Calculations on ScInZnSe3 [Cmcm] with r2SCAN yield an a-axis lattice constant of 3.940 Å, a b-axis lattice constant of 14.51 Å and a lattice parameter c of 10.44 Å. Calculations on mercury-site silver (Ag(Hg)) in ordered Hg0.25Zn0.75Se [No. 156] (substitution level 1/4) with r2SCAN yield an a-axis lattice constant of 4.049 Å, a lattice parameter c of 13.57 Å, a ⟨d⟩ from the doped site to its 4 NNs of 2.577 Å and a lattice volume change on a per-atom basis of -1.018 %. With PBEsol, we obtain for a (0001)-oriented film of Pt2In3 (film thickness ~11 Å) an a-axis lattice constant of 4.543 Å, a mean nearest-neighbour distance of 2.748 Å and a vertical height h between the lowest and highest atoms of 9.410 Å. With r2SCAN, we obtain for copper-site sodium (Na(Cu)) in stannite copper zinc germanium selenide [No. 121] (substitution level 1/8) an a-axis lattice constant of 5.602 Å, a lattice parameter c of 11.38 Å, a ⟨d⟩ from the doped site to its 4 NNs of 2.656 Å and a lattice volume change on a per-atom basis of 2.507 %. With r2SCAN, we obtain for Fe substituting for Co in Mn3CoSi4 [R3] (1 in 4) an a-axis lattice constant of 6.399 Å, a lattice parameter c of 7.795 Å, a ⟨d⟩ from the doped site to its 13 NNs of 2.592 Å and a lattice volume change on a per-atom basis of 0.182 %. Calculations on silver-site zinc (Zn(Ag)) in Mo7Ag [No. 12] (substitution level 1/4) with r2SCAN yield an a-axis lattice constant of 5.459 Å, a b-axis lattice constant of 8.904 Å, a lattice parameter c of 5.471 Å, a ⟨d⟩ from the doped site to its 14 NNs of 2.895 Å and a lattice volume change on a per-atom basis of -0.602 %. Calculations on Te substituting for P (site 3 of 3) in In5GaP3As3 [Pmm2] (1 in 6) with r2SCAN yield an a-axis lattice constant of 4.271 Å, a b-axis lattice constant of 4.241 Å, a lattice parameter c of 18.02 Å, a ⟨d⟩ from the doped site to its 4 NNs of 2.884 Å and a lattice volume change on a per-atom basis of 4.172 %. Calculations on HfZr5Ru4 [P4/mmm] with r2SCAN yield an a-axis lattice constant of 3.261 Å and a lattice parameter c of 17.24 Å. Calculations on CaRu2P2 [No. 139] with r2SCAN yield an a-axis lattice constant of 4.046 Å and a lattice parameter c of 9.849 Å. As measured, it has a = 4.044, c = 9.834 Å (powder X-ray diffraction). With rev-vdW-DF2, we obtain for SnPtS4 [No. 156] an a-axis lattice constant of 3.621 Å and a lattice parameter c of 11.14 Å. Calculations on molybdenum-site sodium (Na(Mo)) in molybdenum phosphide [No. 156] (substitution level 1/18) with r2SCAN yield an a-axis lattice constant of 3.254 Å, a lattice parameter c of 3.189 Å, a ⟨d⟩ from the doped site to its 6 NNs of 2.554 Å and a lattice volume change on a per-atom basis of 1.390 %. With r2SCAN, we obtain for silicon-site zinc (Zn(Si)) (5-fold site) in CaBe2Ge2-type YIr2Si2 (12.5% Zn-doped) an a-axis lattice constant of 4.147 Å, a lattice parameter c of 9.766 Å, a ⟨d⟩ from the doped site to its 5 NNs of 2.526 Å and a lattice volume change on a per-atom basis of 1.072 %.